Pd1 Sb1 Zr1 in Pnma, No. 62 / r2SCAN meta-GGA / ρ: 8.97 g/cc / crystal binding energy relative to isolated atoms: 4.92 eV/atom / D(E$_F$): 0.41 per eV per atom
K2 Se5 Tl8 in P1, No. 1 / r²SCAN+rVV10 / B$_0$: 20 GPa
Be4 Na1 P3 in R$\bar{3}$m, No. 166 / DFT (PBE) / net magnetic moment μ: 0.00 μB/atom
Ba2PdO2Cl2 in I4/mmm / HSE06 hybrid DFT / calculated direct band gap: 1.52 eV
F1 K1 O2 Tc1 in P4/mmm, No. 123 / r²SCAN+rVV10 / enthalpy of formation: -2.05 eV/atom
dolomite-type MgSn(BO$_3$)$_2$ / r²SCAN+rVV10 / ρ: 4.56 g/cc / energy relative to competing phases: -30 meV/atom / crystal binding energy relative to isolated atoms: 6.07 eV/atom
ZrBe13 in Fm-3c / r²SCAN+rVV10 / ρ: 2.78 g/cc / energy relative to competing phases: -31 meV/atom / crystal binding energy relative to isolated atoms: 4.25 eV/atom / D(E$_F$): 0.19 per eV per atom; vs experimental value: density 2.72 g/cm³ (X-ray)
Hf2 Lu1 O8 Ta1 in C2, No. 5 / r2SCAN meta-GGA / ρ: 10.05 g/cc / crystal binding energy relative to isolated atoms: 7.60 eV/atom
Ti1 Zr8 in Pmma, No. 51 / r2SCAN meta-GGA / net magnetic moment μ: 0.00 μB/atom
Cr1 Fe1 La2 O6 in P2$_1$/c, No. 14 / r²SCAN+U / enthalpy of formation: -3.01 eV/atom
LiBiTe2 in R-3m / HSE06 hybrid DFT / calculated direct band gap: 1.60 eV
NaLi3F4 in R-3m / r2SCAN meta-GGA / calculated direct band gap: 8.69 eV
Cu1 K1 S1 in Pnma, No. 62 / r²SCAN+rVV10 / volume: 28.4 Å^3/atom
H3 Mn1 Sr1 in P4/mmm, No. 123 / r2SCAN meta-GGA / calculated bandgap: 0.00 eV
Ca1 Cs1 Cu3 F12 in R$\bar{3}$m, No. 166 / r2SCAN meta-GGA / volume: 16.6 Å^3/atom
Bi3 In1 Te6 in R3m, No. 160 / r²SCAN+rVV10 / enthalpy of formation: -0.29 eV/atom
Ga3 Pt7 in C2/m, No. 12 / DFT (PBE) / net magnetic moment μ: 0.00 μB/atom
F6 La1 Na1 Pb1 in P3, No. 143 / HSE06 hybrid DFT / calculated bandgap: 6.61 eV
Cu1 Gd2 Ni1 in Amm2, No. 38 / r2SCAN meta-GGA / ρ: 8.57 g/cc / energy relative to competing phases: 2 meV/atom / crystal binding energy relative to isolated atoms: 4.39 eV/atom / D(E$_F$): 0.78 per eV per atom
H4 Na2 Pt1 in I4/mmm, No. 139 / DD-r²SCANH with spin-orbit coupling / offset of the lowest direct gap above the band gap computed with DD-r²SCANH: 0.01 eV
AlB2-type uranium diboride, spin polarization neglected / r2SCAN meta-GGA / volume: 11.0 Å^3/atom; vs experimental value: UB2 (P6/mmm): volume 11.28 Å³/atom (diffraction)
Cl2 Cr1 I1 in C2/m, No. 12 / r²SCAN+U+rVV10 / enthalpy of formation: -1.13 eV/atom; vs experimental value: Cl2 Cr1 I1 (phase not stated): formation enthalpy -100 kcal/mol (298 K)
Cr3 Cu5 Fe2 O10 in C2/m, No. 12 / r²SCAN+U / net magnetic moment μ: 0.00 μB/atom
FeRu(BO3)2 in P-1 / r²SCAN+U / volume: 9.3 Å^3/atom